DFT results

Within PBEsol, the (010) facet of MgPt3Sn5 [Imm2, no. 44] is found to have a work function Φ of 4.63 eV.

K4LiIrSn9 [I4mm] was studied in PBEsol, where its V/N equals 34.5 Å3/atom.

Within r²SCAN, 2H-niobium disulfide is found to have a ΔEf of -1.21 eV per atom. Experiment gives NbS2 (phase not stated) a formation enthalpy of -356 kJ/mol, or -1.23 eV/atom (298.15 K).

Ca on K's site in Cs3KAu2Br2 [P4/mmm] was studied in derived from the study of a defect (r²SCAN+rVV10, against HSE06's band edges), where its ionised-donor formation energy ΔEf at the CB minimum equals 0.62 eV.

SnGe7 [P-43m, no. 215] was studied in HSE06, where its calculated band gap equals 0.21 eV. Measurements on SnGe7 (alloy, Fd-3m) find a band gap of 0.49 eV (film, 4 K, photoluminescence peak).

Cd4S3Br2 [I-4m2, no. 119] was studied in r²SCAN+rVV10, where its ΔEf equals -0.85 eV per atom.

Within r²SCAN, Ce3Ga5O12 [Ia-3d, no. 230] is found to have a crystal density of 6.40 g/cc, an energy relative to the most stable decomposition products of 3 meV/atom, an E_coh per atom of 5.74 eV per atom and a D(EF) of 0.00 per eV per atom.

HfSiO4 [I41/amd] was studied in evGW0, where its calculated band gap equals 8.57 eV. Measurements on HfSiO4 (amorphous) find a band gap of 6.0 eV.

Within r²SCAN, Zn23N16 [P1, no. 1] is found to have a crystal density of 6.32 g/cc, an E_coh per atom of 2.80 eV per atom and a D(EF) of 0.265 per eV per atom.

As_{Se} in PbDyCuSe3 [Pnma, no. 62] was studied in r²SCAN, against HSE06's band edges (remark: 4f levels left out), where its donor CTL below the CB minimum equals 1.79 eV, its distance of the deepest charge transition level from the closer band edge equals 0.29 eV and its dopant acceptor ionization energy EA − EV equals 0.29 eV.

Na7Ba8AgTe8F8 [P-42m, no. 111] was studied in r²SCAN+rVV10, where its crystal density equals 4.94 g/cc and its E_coh per atom equals 4.24 eV per atom.

Within r²SCAN, the (10-14) facet of Pb3CuRu4O14 [R-3m, no. 166] is found to have a surface energy of 1.11 J/m^2.

Within r²SCAN+rVV10, AcO [R3m, no. 160] is found to have a crystal density of 8.79 g/cc, an energy relative to the most stable decomposition products of 27 meV/atom, an E_coh per atom of 6.37 eV per atom and a D(EF) of 0.14 per eV per atom.

Within r²SCAN, the (111) facet of Sc2Fe2RuAl [Cmcm, no. 63] is found to have a surface energy of 1.99 J/m^2.

The (001) facet of TiMoSb [I4/mmm, no. 139] was studied in r²SCAN (remark: on (001), O next to Ti, H to Sb), where its r2SCAN E_act for surface dissociation of H2O (gas-phase initial state) equals 0.37 eV, its r2SCAN H2O* dissociation barrier equals 1.19 eV, its r²SCAN transition state energy for dissociative chemisorption of H2O equals 0.37 eV and its r2SCAN energy of H2O fragments coadsorbed on neighboring sites equals -0.08 eV.

Pd3Zn [Pm-3m, no. 221] was studied in r²SCAN, where its net magnetization equals 0.00 μB per atom.

Within r²SCAN, ZnWN2 [P63/mmc, no. 194] is found to have a crystal density of 11.59 g/cc and an E_coh per atom of 5.16 eV per atom.

face-centered cubic zinc was studied in r²SCAN, where its ΔEf equals 0.03 eV per atom.

Within HSE06, ThMgPN [P4/nmm, no. 129] is found to have a net magnetization of 0.00 μB per atom.

Within HSE06, Ba2NiTiO6 [R3m, no. 160] is found to have a calculated smallest direct band-gap energy Eg,dir of 2.84 eV.

Within r²SCAN, Mn2Fe2NiBi4 [C2/m, no. 12] is found to have a max. atomic moment of 3.74 μ_B, a saturation magnetization of 0.81 T, a magnitude of the spin polarization at the Fermi level of 13 % and an energetic preference for ferromagnetism over the lowest-lying alternative ordering of 14 meV per magnetic atom.

Within r²SCAN, LiPt3Si6 [Immm, no. 71] is found to have a rigidity modulus of 29 GPa and an elastic modulus (E) of 81 GPa.

Within r²SCAN, a neutral Se vacancy in CaMo3Se4 [P-1] (Se-rich) is found to have an energy of formation of 3.37 eV.

Within r²SCAN, Ba12SrO6(O2)7 [I4mm, no. 107] is found to have a bulk modulus B0 of 75 GPa.